Computed values

Q: What does SOGGA give for a cadmium-for-aluminum substitution (Cd_Al) in AlY₃C₃ (#51) (1 in 4)?
A: The density of states within about 0.4 eV of the Fermi level is 0.327 states/eV per atom.

Q: What does HSE06 give for AgErSi (#189)?
A: The net moment is 1.0 μB/atom.

In experiments on undoped ZrBaO3 (Pm-3m), the band gap is 5.02 eV (powder, diffuse reflectance).
Q: What does HSE06 give for a hydrogen-for-oxygen substitution (H_O) (6-fold site) in ZrBaO₃ (#140) (1 in 24)?
A: The calculated widest gap near the Fermi level is 4.665 eV and the calculated gap between filled and empty levels is 0.000 eV.

Task: estimate the HSE06 result for RuNiLaBaO₆(100) surface (#82) (11.1 Å film).
Answer: ionization energy 6.3 eV

Q: What does HSE06 give for a manganese-for-sodium substitution (Mn_Na) (site 2 of 2) in InYNa₂I₆ (#146) (1 in 6)?
A: The calculated widest gap near the Fermi level is 1.787 eV, the calculated gap between filled and empty levels is 1.419 eV, the net spin moment of the cell is 4 μB and the largest spin moment on one atom is 4.238 μB.

Task: estimate the r²SCAN result for a neutral cobalt vacancy (V_Co) in Al₃Co₂Ru (#123) (24-atom cell).
Answer: mean outward shift of the defect site's first shell of neighbours -0.009 Å and largest shift of a host atom 0.029 Å

Task: estimate the r²SCAN result for Ge₂C (#4).
Answer: lattice constant a 3.453 Å, lattice constant b 5.780 Å and lattice constant c 9.345 Å

Task: estimate the r²SCAN result for a neutral As-on-N antisite in Ca2La4As3N2 (I4/mmm) (33-atom cell).
Answer: density of states within about 0.4 eV of the Fermi level 0.228 states/eV per atom

Q: What does r²SCAN give for Rh₂SrO₆(112̄0) surface (#162) (10.4 Å film)?
A: The largest spin moment on one atom is 0.703 μB.

Task: estimate the GFN1-xTB (tight binding) result for Cu₁₂PtNi (#2).
Answer: energy of mixing from NiCu6 and PtCu6 in the C2/m structure -9.490 meV/atom

Q: What does r²SCAN give for N substituting for O (next to 3 Mg and 3 Zn) in MgZn3O4 (P21/m) (1 in 16)?
A: The lattice constant a is 5.202 Å, the lattice constant b is 3.011 Å, the lattice constant c is 10.01 Å, the mean distance from the doped site to its 6 nearest neighbours is 2.118 Å and the change in volume per atom is 0.428 %.

In the lab, NbS2 (phase not stated) shows a formation enthalpy of -356 kJ/mol (298.15 K).
Q: What does r²SCAN give for NbS₂ (#160) (remark: doubtful: it includes the strain energy of another functional's geometry)?
A: The energy of formation is -1.2 eV/atom.

Q: What does r2SCAN+rVV10 give for a manganese-for-scandium substitution (Mn_Sc) in delafossite CuScO₂ (#166) (1 in 13)?
A: The substitution energy is 4.8 eV.

Q: What does HSE06 give for AuScBaS₃(010) surface (#11) (3.9 Å film)?
A: The electron affinity is 2.2 eV.

Q: What does vdW-DF3-opt1 give for Cs2Sr4BiSbO10 (C2/m) (remark: doubtful)?
A: The hole mass (harmonic mean over directions) is 2.429 m_e.

Task: estimate the r²SCAN result for Ga₅In₂P₃Sb₄ (#8).
Answer: lattice constant a 7.324 Å, lattice constant b 4.223 Å and lattice constant c 24.26 Å